In experiments on TaMoN (P4/nmm), the volume is 12.34 Å³/atom (diffraction). PET-OMAD-S (machine-learned potential) gives TaMoN (R3m) an average volume per atom of 12 Å^3/atom.
When La2O3 (P-3m1) is measured, the band gap is 6.0 eV. HSE06 gives La₂O₃ (P-4m2) a calculated Eg of 3.5 eV.
AM05 gives Mn₃PtNi₂Sb₃ (P3m1) (-3% equibiaxial strain in (0001)) a calculated Eg of 0.0 eV.
Experiment gives unstrained CuBr (F-43m) a highest zone-centre phonon of 138 cm⁻¹ (single crystal, 80 K, Raman). r2SCAN predicts that γ-CuBr (F-43m) (+2% biaxial strain in the (111) plane, other dimensions held) (remark: without LO-TO splitting) has an ω_max(Γ) of 114 cm^-1.
As measured, CrSb2 (Pnnm) has a volume of 22.59 Å³/atom (diffraction). PBE predicts that CuAl2-type CrSb2 (I4/mcm) (spins ferromagnetic) has an average volume per atom of 20 Å^3/atom.
PBE predicts that InAlP2 (P-4m2) (+0.5% uniaxial strain along [110]) has a length of lattice vector a of 4.050 Å, a cell length c of 5.717 Å, a crystallographic density Dx of 3.608 g cm⁻³, an average nearest-neighbor distance ⟨dNN⟩ of 2.444 Å, a shortest P nearest-neighbour distance of 2.407 Å and a longest P–X distance (X = first-shell neighbor) of 2.555 Å.
PBE gives Ta₅Ge₃ (I4/mcm) (-1% [110] uniaxial strain) an average volume per atom of 17 Å^3/atom.
PET-OMat-S (machine-learned potential) predicts that Ge₂Bi₂Te₅ (Cm) (+2% equibiaxial strain in (100), other strain components zero) has a strain energy of 6.162 meV atom⁻¹ and a ⟨σ∥⟩ (tension positive) of 1.352 GPa.
PBEsol+D3(BJ) predicts that Al2SeS (P-6m2) has a reciprocal of the direction-averaged inverse hole effective mass of 0.432 m_0.
PBE+D3(BJ) gives W₃MoS₄Se₄ (P3m1) (-1.2% [1-100] uniaxial strain) (remark: doubtful) an electron effective mass of 0.54 m_0.
revPBE gives ordered In₀.₅Al₀.₅Bi (P-4m2) (+0.8% equibiaxial strain in (001)) an average volume per atom of 38 Å^3/atom.
PET-MAD-S 1.6 (machine-learned potential) predicts that CdZn4Se5 (I-4m2) (-2.4% biaxial strain in the (001) plane) has a strain energy of 6.458 meV atom⁻¹ and a ⟨σ∥⟩ (tension positive) of -1.854 GPa.
In experiments on BaMnO3 (P63/mmc), the volume is 13.54 Å³/atom (diffraction). MACE-MPA-0 (machine-learned potential) gives BaMnO3 (P63mc) (remark: not the ground state) an average volume per atom of 15 Å^3/atom.
PBEsol gives LiMg (P4/mmm) (lattice fixed to that of LiBi) an elastic modulus C44 of 23.91 GPa.
PBE predicts that Ni2MnTl (Fm-3m) (remark: without LO-TO splitting) has an ω_max(Γ) of 197 cm^-1.
LDA predicts that L1₁-ordered PtCu (+2% equibiaxial strain in (0001)) has an average volume per atom of 13 Å^3/atom.
PBE predicts that NaTi₄BiO₈ (R3m) has a formation energy from the elements of -2.4 eV per atom.
r2SCAN gives Li₂Mn₃TeO₈ (P6₃mc) a largest on-site spin moment of 4.030 μB.
PET-OMat-S (machine-learned potential) gives HFeSe₂ (Pnnm) (+1% equibiaxial strain in (001)) a strain energy of 1.918 meV atom⁻¹ and a ⟨σ∥⟩ (tension positive) of 2.102 GPa.
PBE gives NbWCP (Pmma) a density of electronic states g(E) within roughly 0.2 eV on either side of the Fermi level of 0.496 states/eV per atom.
r2SCAN gives Pb₂HfZrO₆ (Fm-3m) (lattice fixed to that of Pb₂HfTiO₆) an average nearest-neighbor distance ⟨dNN⟩ of 2.174 Å and a ⟨d⟩ from the Zr site to its 6 NNs of 2.023 Å.
PBE+D3(BJ) gives ordered MoS₁.₅Se₀.₅ (Imm2) (+1.5% equibiaxial strain in (001)) a longest S–X distance (X = first-shell neighbor) of 2.416 Å and an ε⊥ (normal to the (001) plane) of -0.424 %.
GFN1-xTB (tight binding) predicts that ordered Si₀.₅Ge₀.₅ (P3m1) (-0.5% [1-100] uniaxial strain) has an average volume per atom of 23 Å^3/atom.
CHGNet 0.3.0 (machine-learned potential) gives hcp Ru (P63/mmc) a lowest zone-centre optic mode frequency (negative when imaginary) of 82.36 cm^-1.